Q: What does DFT-r2SCAN give for a neutral missing Fe atom (VFe) (next to 4 Fe and 4 Si) in Fe3Si (space group No. 123) (32-atom simulation cell, Fe-rich chemical potentials) (remark: doubtful: it includes the strain energy of another functional's geometry)?
A: The formation energy E_f is 0.62 eV.

Q: What does DFT-r2SCAN give for V substituting for Al (6-fold site) in delta-Pd2Al3 (space group P-3m1) (1 in 18)?
A: The N(E) within ~0.4 eV of EF is 0.296 states/eV per atom, the spin polarisation in the vicinity of the Fermi level is 15.00 % and the maximum atom-resolved spin moment is 2.111 Bohr magnetons.

Q: What does DFT-PBEsol give for a neutral missing Pd atom (VPd) (11-fold site) in Pd5CoAs (space group No. 123) (28-atom simulation cell)?
A: The mean radial displacement of the defect's first coordination shell (positive outward) is -0.039 Å and the maximum host-atom displacement is 0.145 Å.

Q: What does HSE12s give for the (10-10) face of V2Nb (space group No. 194) (4.4 Å slab) (remark: doubtful: it includes the strain energy of another functional's geometry)?
A: The surface energy γ is 2.97 J/m^2.

Q: What does DFT-HSE06 give for Cs2SeS2 (space group No. 36)?
A: The a-axis lattice constant is 7.885 Å, the cell length b is 11.16 Å, the cell parameter along the c axis is 8.339 Å, the ρ is 3.700 g/cm³, the nearest-neighbor distance averaged over all atoms is 2.746 Å and the average distance between each S atom and its closest neighbour is 2.214 Å.

Task: estimate the DFT-PBEsol result for VAu2BaSe4 (space group No. 23).
Answer: volume 25.9 Å^3/atom

Q: What does DFT-r2SCAN give for a neutral H interstitial in KBaCoH6 (space group F-43m) (36-atom cell)?
A: The maximum host-atom displacement is 0.436 Å.

Task: estimate the DFT-PBEsol result for Co2Cu5 (space group R-3m).
Answer: N(E) within ~0.4 eV of EF 0.527 states/eV per atom, spin polarisation in the vicinity of the Fermi level -37.73 % and maximum atom-resolved spin moment 1.630 Bohr magnetons

Q: What does vdW-DF3-opt2 give for a nanosheet of InSb3STe5 (space group No. 8) (2L) (remark: doubtful)?
A: The electron affinity (EA) is 4.98 eV.

Q: What does DFT (LDA) give for the (10-10) face of Bi2Zr6Mg (space group No. 189) (13.5 Å slab)?
A: The N(E) within ~0.2 eV of EF is 1.005 states/eV per atom.

Q: What does r2SCAN+SOC give for Sn at the Sb position (SnSb) in Ti4C2SbP (space group No. 187) (sublattice concentration 1/4)?
A: The ΔE_sub is -0.22 eV.

Task: estimate the BEEF-vdW result for Mo at the Ni position (MoNi) in NiPdGe (space group No. 129) (sublattice concentration 1/8) (remark: doubtful: it includes the strain energy of another functional's geometry).
Answer: ΔE_sub 2.12 eV

Task: estimate the DFT-HSE06 result for the (110) face of GaInAsSb (space group No. 17) (8.6 Å slab).
Answer: theoretical band gap 1.48 eV

Q: What does r2SCAN+rVV10 give for the (11-20) surface of Ca3N2 (space group P-3m1) (9.6 Å film)?
A: The electron affinity (EA) is 2.08 eV.

Task: estimate the HLE16 result for β-Co2As2O7 (space group C2/m).
Answer: magnetic moment 0.55 Bohr magnetons per atom

Q: What does DFT (LDA) give for the (001) surface of HfCoGe (space group Pnma) (7.1 Å film)?
A: The N(E) within ~0.2 eV of EF is 0.746 states/eV per atom.

Q: What does DFT-PBEsol give for Ti at the Nb position (TiNb) (site 2 of 5) in CrNb5CN5 (space group No. 6) (sublattice concentration 1/10) (remark: not the ground state)?
A: The N(E) within ~0.4 eV of EF is 0.445 states/eV per atom, the spin polarisation in the vicinity of the Fermi level is 7.82 %, the total spin moment ms of the cell is 5.367 Bohr magnetons and the maximum atom-resolved spin moment is 2.401 Bohr magnetons.

Q: What does DFT-PBEsol give for a (100) film of Rh4Ni5 (about 8 Å thick ({110} on the underlying cubic axes), with Co for the outermost Ni)?
A: The electron work function is 4.45 eV.

Q: What does DFT-r2SCAN give for Al at the In position (AlIn) (next to 8 In, 2 La and 2 Y) in In6YLa (space group No. 123) (sublattice concentration 1/24)?
A: The ΔE_sub is 0.44 eV.

Q: What does DFT-r2SCAN give for the (100) face of AuPt2 (space group No. 139) (7.0 Å slab)?
A: The electron work function is 4.97 eV.

Task: estimate the r2SCAN+rVV10 result for N at the O position (NO) in WFr2OCl5 (space group No. 107) (sublattice concentration 1/4).
Answer: N(E) within ~0.4 eV of EF 0.272 states/eV per atom

Task: estimate the MACE-MPA-0 (machine-learned potential) result for Ni4Co3V (space group No. 139).
Answer: Voigt–Reuss–Hill shear modulus 120.8 GPa, E_Hill 308.7 GPa, second-order elastic constant C11 334.7 GPa, second-order elastic constant C12 192.8 GPa, second-order elastic constant C13 159.2 GPa and second-order elastic constant C33 393.2 GPa

Q: What does DFT-r2SCAN give for Ga at the Sn position (GaSn) in SnPbS2 (space group No. 166) (sublattice concentration 1/8)?
A: The ΔE_sub is 0.42 eV.

Task: estimate the DFT-PBEsol result for Bi2Sr5O2 (space group No. 123).
Answer: hole eff. mass (directional harmonic avg.) 0.163 m_0, Voigt–Reuss–Hill shear modulus 25.99 GPa, E_Hill 65.63 GPa, second-order elastic constant C11 73.25 GPa, second-order elastic constant C12 48.27 GPa and second-order elastic constant C13 21.60 GPa

Task: estimate the LAK result for a neutral N vacancy (next to 4 Al) in AlBN2 (space group P-4m2) (32-atom cell, from the pure elements) (remark: doubtful: it includes the strain energy of another functional's geometry).
Answer: formation energy E_f 5.50 eV

Task: estimate the DFT-r2SCAN result for the (10-10) surface of Nb (space group P63/mmc) (14.1 Å film).
Answer: electron work function 3.96 eV
Measurements on Nb (bcc, Im-3m) find a work function of 4.3 eV.

Task: estimate the DFT-HSE06 result for Ga at the Si position (GaSi) in RhLaSi (space group No. 198) (sublattice concentration 1/8) (remark: doubtful: it includes the strain energy of another functional's geometry).
Answer: ΔE_sub 0.93 eV

Task: estimate the HSEsol result for tetragonal MoBaO4.
Answer: theoretical largest gap near EF 5.684 eV and theoretical E_gap (HOMO-LUMO) 5.684 eV
In the lab, it shows an optical gap of 4.43 eV (at an unstated temperature, by optical absorption, on a single crystal).

Task: estimate the r2SCAN+rVV10 result for Mo at the W position (Mo(W)) in VTi2WC4 (space group No. 2) (sublattice concentration 1/4).
Answer: N(E) within ~0.4 eV of EF 0.365 states/eV per atom

Task: estimate the DFT-HSE06 result for the (110) face of AlAu5Mg4 (space group No. 123) (9.2 Å slab) (remark: doubtful: it includes the strain energy of another functional's geometry).
Answer: surface energy γ 0.83 J/m^2

Task: estimate the DFT-PBEsol result for Si at the Ga position (SiGa) in GaHf3N2 (space group No. 194) (25% Si substitution).
Answer: N(E) within ~0.4 eV of EF 0.337 states/eV per atom

Task: estimate the MACE-MPA-0 (machine-learned potential) result for Br at the S position (BrS) in a sheet of TaSSe (sublattice concentration 1/12).
Answer: ΔE_sub 0.11 eV